trigonal LiCaAlF₆ (P312)
functional: PET-OMAD-S (machine-learned potential)
volume per atom: 11.6 Å^3/atom
observed: LiCaAlF6 (P-31c): volume 11.57 Å³/atom (diffraction)

trigonal SrMn₂As₂ (P-3m1), neutral V_As, 30-atom supercell, -1.6% in-plane biaxial strain, (0001)-oriented in the ordered crystal's frame
functional: DFT (LDA)
total magnetic moment per cell: 0.063 Bohr magnetons
largest atomic spin magnetic moment: 3.579 Bohr magnetons

MoP (P-6m2), (11-20) surface, 9.6 Å film
functional: r2SCAN+rVV10
remark: doubtful: it includes the strain energy of another functional's geometry
surface energy σ: 2.87 J m-2

tetragonal Tl₃InS₄ (I422)
functional: DFT (PBEsol)
formation enthalpy: -0.18 eV/atom

rhombohedral perovskite KNbO₃, Ru_Nb, 1 out of 7
functional: PW91
remark: doubtful: it includes the strain energy of another functional's geometry
energy of substitution: 7.11 eV

monoclinic HfO2 (P21/c), (001) surface, 10.5 Å film
functional: hybrid DFT (HSE06)
remark: doubtful: a label or description may not fit the structure that was computed
calculated Eg: 5.85 eV
observed: bulk HfO2 (monoclinic, P21/c): band gap 5.8 eV

tetragonal Rh₂LiAuPb₈ (P422)
functional: DFT (PBEsol)
theoretical density: 12.61 g/cm³
average distance from each atom to its closest neighbor: 2.905 Å
a-axis length: 6.883 Å
lattice constant c: 5.746 Å
average nearest-neighbor distance around Au (CN = 10): 2.960 Å
average nearest-neighbor distance around Li (CN = 10): 2.911 Å

(110)-oriented cubic FeAl surface (Pm-3m), slab thickness = 10.2 Å
functional: PBE+rVV10L
WF: 4.63 eV

BiSb5Se2Te7 (Cm), sheet, 2 layers
functional: rev-vdW-DF2
remark: doubtful
EA: 4.87 eV

rhombohedral Sn₂SiC (R3m)
functional: PET-OMat-S (machine-learned potential)
volume per atom: 21.8 Å^3/atom

pyrite-type PtSb₂ (Pa-3)
functional: vdW-DF-cx
remark: doubtful: it includes the strain energy of another functional's geometry
formation enthalpy: -0.38 eV/atom
observed: formation enthalpy -159.6 kJ/mol (powder, high-temperature direct synthesis calorimetry)

trigonal Bi₂Se (P-3m1)
functional: DFT (PBEsol)
electronic density of states near the Fermi level (within about 0.4 eV): 0.529 states/eV per atom

(010)-oriented monoclinic PtNiGeSi surface (P2₁/m), slab thickness = 3.6 Å
functional: DFT (PBE)
electronic density of states near the Fermi level (within about 0.2 eV): 0.482 states/eV per atom

monoclinic Al₆Sb₅As (Pm), Te_Sb (site 2 of 5), 1 out of 10
functional: PW91
remark: doubtful: it includes the strain energy of another functional's geometry
energy of substitution: 0.42 eV

Au3In (Pmmn), (100) surface, 9.4 Å film
functional: PBEsol+D3(BJ)
remark: doubtful: it includes the strain energy of another functional's geometry
surface energy σ: 1.59 J m-2

orthorhombic Hf₂TaNb₂N₅ (Imm2)
functional: DFT (LDA)
remark: doubtful: it includes the strain energy of another functional's geometry
formation enthalpy: -1.95 eV/atom

monoclinic HfSSe (C2/m), free-standing 2D crystal, 3 monolayers
functional: MACE-MPA-0+D3(BJ) (machine-learned potential)
cleavage energy: 0.45 J m-2

orthorhombic IrSbS (Pmn2₁)
functional: PET-MAD-S 1.6 (machine-learned potential)
remark: without LO-TO splitting
maximum zone-center phonon frequency (no LO-TO splitting): 336 cm⁻¹

rhombohedral Bi₂Te₃ (R-3m), free-standing 2D crystal, 2 monolayers
functional: DFT (LDA)
calculated smallest valence-to-conduction band gap at the same k-point: 0.498 eV
observed: bulk Bi2Te3 (R-3m): smallest direct gap 0.18 eV

trigonal In₄TeSe₂S (P3m1), neutral Se_Te (site 2 of 2), relative to the pure elements, supercell of 48 atoms
functional: DFT (PBE)
remark: doubtful: it includes the strain energy of another functional's geometry
formation energy: -0.65 eV

tetragonal perovskite BaTiO₃
functional: DFT (PBEsol)
volume per atom: 12.8 Å^3/atom
observed: volume 12.86 Å³/atom (diffraction)

cubic Ag₃AsO₄ (P-43n), Si_As, 1 out of 4
functional: DFT (PBEsol)
remark: doubtful
electronic density of states near the Fermi level (within about 0.4 eV): 0.215 states/eV per atom

(010)-oriented monoclinic TaNbO₅ surface (P2₁/m), slab thickness = 9.6 Å
functional: DFT (r2SCAN)
remark: doubtful: it includes the strain energy of another functional's geometry
surface energy σ: 0.82 J m-2

tetragonal Cd₃F₂Br₄ (I4/mmm)
functional: GLLB-SC
average electron effective mass: 0.31 m₀

hexagonal Mg₇Li (P-6m2)
functional: DFT (PBEsol)
electronic density of states near the Fermi level (within about 0.4 eV): 0.384 states/eV per atom

Si3CSn2 (Imm2)
functional: AM05
formation enthalpy: 0.46 eV/atom

orthorhombic ordered GeS₀.₂₅Se₀.₇₅ (Pmc2₁)
functional: rev-vdW-DF2
calculated Eg: 0.75 eV
observed: GeS0.25Se0.75 (alloy, Pnma): band gap 1.27 eV (nanostructure, diffuse reflectance)

trigonal Ge₂Sb₂S₅ (P-3m1)
functional: rev-vdW-DF2
remark: doubtful
directionally averaged hole effective mass (harmonic mean): 0.415 m₀

Cu3Al (P21/m), (010) surface, 4.0 Å film
functional: PET-OMAD-S (machine-learned potential)
surface energy σ: 1.79 J m-2

TaMn2Al (Fm-3m)
functional: MACE-MPA-0 (machine-learned potential)
formation enthalpy: -0.34 eV/atom

(010)-oriented orthorhombic TiNbO₄ surface (Cmmm), slab thickness = 6.7 Å
functional: DFT (LDA)
WF: 4.40 eV

monoclinic YNbO₄ (P2₁)
functional: DFT (PBE)
a-axis length: 5.235 Å
cell parameter along the b axis: 5.211 Å
lattice constant c: 5.417 Å
theoretical density: 5.584 g/cm³
average distance from each atom to its closest neighbor: 2.012 Å
angle between the a and c axes of the conventional cell: 98.33 °
observed: YNbO4 (C2/c): density 5.52 g/cm³